{"compound": "CrF₆Mo", "space_group": "R3̄, #148", "method": "r²SCAN+U", "maximum local moment m_max [μ_B]": 2.38, "net magnetization [T]": 0.00, "lowest energy among non-FM spin configurations, referenced to FM [meV per magnetic atom]": -8}
{"compound": "CoNiSe₂", "space_group": "P3̄m1, #164", "method": "DFT-r2SCAN", "maximum local moment m_max [μ_B]": 2.23, "net magnetization [T]": 0.18, "lowest energy among non-FM spin configurations, referenced to FM [meV per magnetic atom]": -161}
{"compound": "EuRh₂Si₂", "space_group": "I4/mmm, #139", "method": "DFT-r2SCAN", "maximum local moment m_max [μ_B]": 6.70, "net magnetization [T]": 0.00, "absolute DOS spin polarization at EF [%]": 0.0, "lowest energy among non-FM spin configurations, referenced to FM [meV per magnetic atom]": -3, "experiment": "saturation moment per atom 1.4 μB (tetragonal, single crystal, in a saturating field, SQUID magnetisation)"}
{"compound": "U2CoNiSn2", "space_group": "P-4m2", "method": "DFT-PBE", "maximum local moment m_max [μ_B]": 1.67, "net magnetization [T]": 0.00, "absolute DOS spin polarization at EF [%]": 0.0}
{"compound": "Cl₆MnNa₂", "space_group": "P2₁/c, #14", "method": "r²SCAN+U", "maximum local moment m_max [μ_B]": 3.18, "net magnetization [T]": 0.17, "lowest energy among non-FM spin configurations, referenced to FM [meV per magnetic atom]": 2}
{"compound": "vanadium(IV) bromide", "space_group": "Cmmm, #65", "method": "r²SCAN+rVV10", "maximum local moment m_max [μ_B]": 1.12, "net magnetization [T]": 0.08, "lowest energy among non-FM spin configurations, referenced to FM [meV per magnetic atom]": 2}
{"compound": "FeLaO₆Re", "space_group": "P1, #1", "method": "DFT-r2SCAN", "maximum local moment m_max [μ_B]": 3.73, "net magnetization [T]": 0.41, "absolute DOS spin polarization at EF [%]": 100, "lowest energy among non-FM spin configurations, referenced to FM [meV per magnetic atom]": 120}
{"compound": "Cs₄MnPbSe₄", "space_group": "I4̄, #82", "method": "DFT-PBE", "maximum local moment m_max [μ_B]": 4.11, "net magnetization [T]": 0.00, "lowest energy among non-FM spin configurations, referenced to FM [meV per magnetic atom]": -14}